DFT results

When Mg3Al2Si3O12 [Ia-3d] (on the r2SCAN structure) is calculated with r²SCANh, the theoretical smallest valence-to-conduction band separation at the same k-point is 7.00 eV. Experimentally, it has a band gap of 8.7 eV (pyrope, 300 K, normal-incidence specular reflectance).
When tetragonal thallium monosulfide [I4/mcm] (geometry optimized at the r²SCAN+rVV10 level) is calculated with HISS, the theoretical smallest valence-to-conduction band separation at the same k-point is 1.69 eV. In experiments on TlS (TlS II, α-NaFeO2 type, R-3m), the optical gap is 1.0 eV (298 K, metastable high-pressure phase, measured at ambient pressure; approximate, ±0.1 eV, optical absorption).
We ran HISS on Cs₂Ba₃(P₂O₇)₂ [P2₁2₁2₁] (geometry: r2SCAN) and found that its theoretical smallest valence-to-conduction band separation at the same k-point is 7.50 eV.
When defect chalcopyrite mercury gallium sulfide (geometry: r2SCAN) is calculated with G0W0 from PBE, the theoretical smallest valence-to-conduction band separation at the same k-point is 2.67 eV. In the lab, it shows a smallest direct gap of 2.84 eV.
We ran r²SCANh on caesium nitrate (CsNO₃) [P3₁] and found that its theoretical smallest valence-to-conduction band separation at the same k-point is 5.12 eV.
We ran HSE06 on MnI2 [P-3m1] (on the r2SCAN+U+rVV10 structure) and found that its theoretical smallest valence-to-conduction band separation at the same k-point is 3.52 eV. In experiments on MnI2 (P-3m1), the band gap is 4.4 eV (film, 1 layer, scanning tunnelling microscopy and spectroscopy).
We ran PBE0 on sulvanite-type copper niobium sulfide and found that its theoretical smallest valence-to-conduction band separation at the same k-point is 3.89 eV.
We ran HSE06 on δ-yttrium sesquisulfide [P2₁/m] and found that its theoretical smallest valence-to-conduction band separation at the same k-point is 2.38 eV. As measured, Y2S3 (P21/m) has a band gap of 2.58 eV (monoclinic).
When SrBi2O6 [P-31m] (on the r2SCAN structure) is calculated with HSE06, the theoretical smallest valence-to-conduction band separation at the same k-point is 2.91 eV.
When rutile stannic oxide [P4₂/mnm] (geometry: r2SCAN) is calculated with G0W0 from r²SCAN, the theoretical smallest valence-to-conduction band separation at the same k-point is 3.36 eV. Experiment gives SnO2 (P42/mnm) a band gap of 3.5 eV (n-type electrode).
When β-dimagnesium silicide (geometry: r2SCAN) is calculated with CAM-B3LYP, the theoretical smallest valence-to-conduction band separation at the same k-point is 5.02 eV. Experimentally, it has a smallest direct gap of 2.17 eV.
When zincblende magnesium sulphide (geometry: r2SCAN) is calculated with QSGW, the theoretical smallest valence-to-conduction band separation at the same k-point is 6.26 eV.
When Na₂ZnGe₂S₆ [Cc] (geometry: r2SCAN) is calculated with DD-RSH-CAM with spin-orbit coupling, the theoretical smallest valence-to-conduction band separation at the same k-point is 4.47 eV. Measurements on it find a band gap of 3.25 eV.
We ran G0W0 from PBE on perovskite potassium tantalum oxide (geometry: r2SCAN) and found that its theoretical smallest valence-to-conduction band separation at the same k-point is 4.40 eV. Experimentally, it has a smallest direct gap of 4.35 eV (single crystal, spectroscopic ellipsometry).
We ran PBE0 on inverse spinel copper(II) ferrite [Imma] and found that its theoretical smallest valence-to-conduction band separation at the same k-point is 3.42 eV.
When Na₂In₂GeSe₆ [Cc] (geometry optimized at the r²SCAN+rVV10 level) is calculated with evGW0, the theoretical smallest valence-to-conduction band separation at the same k-point is 3.20 eV. In the lab, it shows a band gap of 2.47 eV (powder, UV-vis-NIR diffuse reflectance).
When barium zinc oxysulfide (BaZnOS) [Cmcm] is calculated with PBE0, the theoretical smallest valence-to-conduction band separation at the same k-point is 4.35 eV.
We ran HSE06 on Cs2MgSn3Se8 [P212121] (remark: it relaxed far from the starting structure) and found that its theoretical smallest valence-to-conduction band separation at the same k-point is 2.49 eV. In experiments on it, the band gap is 1.92 eV (orthorhombic).
We ran DD-RSH-CAM with spin-orbit coupling on zero-dimensional perovskite tetracesium lead hexabromide (geometry optimized at the r²SCAN+rVV10 level) and found that its theoretical smallest valence-to-conduction band separation at the same k-point is 5.45 eV. In the lab, it shows an optical gap of 3.6 eV (powder, 295 K, diffuse reflectance).
We ran OFR2 on zinc-blende beryllium sulphide and found that its theoretical smallest valence-to-conduction band separation at the same k-point is 5.81 eV.
We ran BLYP on CaTi2O4-type magnesium chromite and found that its theoretical smallest valence-to-conduction band separation at the same k-point is 1.36 eV. In the lab, MgCr2O4 (Fd-3m) shows an optical gap of 1.95 eV (nanostructure, diffuse reflectance).
We ran DD-r²SCANH with spin-orbit coupling on Li₂In₂SiS₆ [Cc] (geometry: r2SCAN) and found that its theoretical smallest valence-to-conduction band separation at the same k-point is 3.99 eV. In the lab, it shows a band gap of 3.61 eV.
We ran an optimally tuned hybrid with spin-orbit coupling on YCd₄O(BO₃)₃ [Cm] (geometry: r2SCAN) and found that its theoretical smallest valence-to-conduction band separation at the same k-point is 4.80 eV.
We ran TASK on thallium selenide iodide (Tl₆SeI₄) [P4/mnc] (geometry optimized at the r²SCAN+rVV10 level) and found that its theoretical smallest valence-to-conduction band separation at the same k-point is 2.80 eV. Experiment gives Tl6SeI4 (P4/mnc) a band gap of 1.86 eV (tetragonal, direct).